{"formula": "ScP (scandium phosphide)", "sg": "P63/mmc", "xc": "DFT-r2SCAN", "remark": "doubtful: it includes the strain energy of another functional's geometry", "E_form [eV per atom]": -1.65, "expt.": "ScP (Fm-3m): formation enthalpy -343 kJ/mol (298 K, Knudsen effusion at 1767-2209 K)"}
{"formula": "molybdenum thallium telluride Mo3TlTe3", "sg": "P63/m", "case": "In dopant on a Tl site (In_Tl), 1 of 4 replaced", "xc": "DFT-PBE", "remark": "doubtful: it includes the strain energy of another functional's geometry", "energy of substitution [eV]": 0.31}
{"formula": "Ru2Pt intermetallic", "sg": "Immm", "case": "(010) surface plane, slab thickness = 7.6 Å", "xc": "LDA+SOC", "calculated E_g [eV]": 0.00}
{"formula": "ZnSiPAs", "sg": "Cc", "case": "(010) surface, 11.6 Å film", "xc": "HSE06@PBE", "ionization energy [eV]": 5.78}
{"formula": "anatase titanium dioxide", "sg": "I41/amd", "xc": "DFT-PBE", "incompressibility [GPa]": 181, "expt.": "bulk modulus 183 GPa (anatase)"}
{"formula": "Pd2GeSi", "sg": "Pmn21", "case": "(100) surface, 3.5 Å film", "xc": "DFT-PBEsol", "DOS within ~0.2 eV of E_F [states/eV per atom]": 0.460}
{"formula": "cerium lanthanum aluminum silicide CeLaAl2Si2", "sg": "Imm2", "case": "(010) surface plane, slab thickness = 8.5 Å", "xc": "DFT-PBE", "maximum spin magnetic moment on a single atom [μB]": 0.855}
{"formula": "Ga4TeSe2S", "sg": "P3m1", "case": "Br dopant on a S site (Br_S), 1 of 4 replaced", "xc": "r2SCAN+D3(BJ)", "remark": "doubtful: the moment doesn't fit the electron count, so bands are partly filled on this k-mesh", "calculated max. energy gap near E_F [eV]": 0.480, "calculated gap between the highest occupied and lowest unoccupied levels [eV]": 0.000}